Computed values

Au3NbS3Te (space group R3m) | MS1 | volume: 26.3 Å^3/atom
NbS2 (space group R-3m), -0.5% biaxial strain in the (0001) plane | rVV10 | volume: 20.2 Å^3/atom
W3TaCN3 (space group P3m1) | SevenNet-0 (machine-learned potential) | volume: 12.5 Å^3/atom
Mg4S3O5 (space group R3) | BLYP | volume: 13.4 Å^3/atom
HgCd3Sb4As4 (space group R3m), +3% biaxial strain in the (0001) plane | r²SCAN+D3(BJ)+SOC | volume: 25.7 Å^3/atom
ZnAg (space group R-3m) | BEEF-vdW | volume: 17.1 Å^3/atom; vs experiment: ZnAg (Pm-3m): volume = 15.72 Å³/atom (diffraction)
InSc2YN4 (space group P4mm), +2.25% biaxial strain in the (001) plane | GGA-PBEsol | volume: 12.7 Å^3/atom
KAgC2 (space group P4/mmm), -2.25% biaxial strain in the (110) plane | rMS-RPBEl | volume: 25.5 Å^3/atom
AgSnSb (space group F-43m) | GGA-PBEsol | volume: 25.4 Å^3/atom
GaIn3P3Sb (space group R3m) | GGA-PBEsol | volume: 26.1 Å^3/atom
AlGaN2 (space group P-4m2), +0.8% biaxial strain in the (001) plane | LDA | volume: 10.7 Å^3/atom
MgPSe (space group Pmn21) | vdW-DF2 | volume: 23.0 Å^3/atom
Cd3SnSe4 (space group I-42m), +2% uniaxial strain along [100] | r²SCAN | volume: 31.1 Å^3/atom
KAgCdS2 (space group P2/c) | GGA-PBEsol | volume: 25.5 Å^3/atom
Ir5Rh3 (space group P4/mmm) | r²SCAN+rVV10 | volume: 13.9 Å^3/atom
MoN2F4 (space group P-1) | rVV10 | volume: 16.1 Å^3/atom
Cd2Ge2As3P (space group C2) | GGA-PBEsol | volume: 24.2 Å^3/atom
ZnLiP (space group F-43m), at 12 GPa | GGA-PBEsol | volume: 13.3 Å^3/atom; vs experiment: ZnLiP (F-43m) at ambient pressure: volume = 16.08 Å³/atom (diffraction)
PdPtFe2 (space group Cmmm) | EAM (force field) | volume: 13.0 Å^3/atom
Mo4WNb (space group P3m1) | BEEF-vdW | volume: 16.3 Å^3/atom
AgGa4AlSe8 (space group P-42m) | TM | volume: 24.1 Å^3/atom
AuPdRhZr (space group Pmmm), +1.6% uniaxial strain along [010] | SOGGA | volume: 15.8 Å^3/atom
Sn3CdS4 (space group P4/mmm) | r²SCAN | volume: 23.6 Å^3/atom
BaP3 (space group C2/m) | r²SCAN | volume: 25.0 Å^3/atom